* TaNbO$_5$ (P2$_1$/m, no. 11): PET-OMAD-S (machine-learned potential) V/N 13.8 A^3/atom
* Co$_3$RuSi$_8$ (Pmmm, no. 47): PET-OMat-S (machine-learned potential) V/N 13.6 A^3/atom
* zinc-blende ZnO: revPBE+D3(BJ) V/N 12.1 A^3/atom; vs observed: ZnO (P63mc): volume 11.90 Å³/atom (293 K, diffraction)
* rock-salt ScSe: PBE V/N 20.6 A^3/atom; vs observed: volume 20.09 Å³/atom (diffraction)
* Ca$_2$AlVO$_6$ (Fm-3m, no. 225), at 6 GPa: PBEsol V/N 10.0 A^3/atom
* Hg$_3$Zn$_2$S$_3$Se$_2$ (R3m, no. 160): Stillinger-Weber (force field) V/N 24.2 A^3/atom
* rock-salt HfN: optB88-vdW V/N 11.8 A^3/atom; vs observed: volume 11.53 Å³/atom (diffraction)
* La$_2$YTaO$_7$ (Cmmm, no. 65), at 5 GPa: PBEsol V/N 13.9 A^3/atom
* ordered Si$_{0.125}$Ge$_{0.875}$ (Pmm2, no. 25): LDA V/N 21.5 A^3/atom
* NiCuAl$_4$ (Cmmm, no. 65): PET-OMat-S (machine-learned potential) V/N 15.6 A^3/atom
* Y$_2$Ni$_2$BiSb (R3m, no. 160): PBEsol V/N 21.1 A^3/atom
* NbMo2 (P-3m1): MACE-MPA-0 (machine-learned potential) V/N 16.5 A^3/atom